Computed values

With DFT-LDA, we obtain for Tl4PbTe3 (I4/mcm) a volume of 30.4 Å3/atom. Experiment gives it a volume of 31.96 Å³/atom (diffraction).